First-principles data

PBE+D3(BJ)+SOC run on zincblende indium monoarsenide [F-43m], ε_[001] = -2%, uniaxial finished: volume = 28.9 Å³ per atom [measured: unstrained InAs (F-43m): volume = 27.79 Å³/atom (diffraction)]
SCAN run on GaIn [Pm-3m] finished: volume = 22.3 Å³ per atom
MACE-MPA-0 (machine-learned potential) run on Ga3ScO6 [Cm] finished: volume = 10.9 Å³ per atom
PET-OMat-S (machine-learned potential) run on Ga4PAsSb2 [Pm] finished: volume = 25.9 Å³ per atom
r2SCAN+D3(BJ)-ATM run on boron antimonide [F-43m] finished: volume = 17.9 Å³ per atom
AM05 run on FeCoNi2 [P-3m1] finished: volume = 10.5 Å³ per atom
DFT-PBEsol run on titanium orthosilicate [P2/c], under 4 GPa finished: volume = 9.7 Å³ per atom
DFT-r2SCAN run on AlZr2C MAX phase [P6_3/mmc], under biaxial strain of -2% in the (0001) plane finished: volume = 16.9 Å³ per atom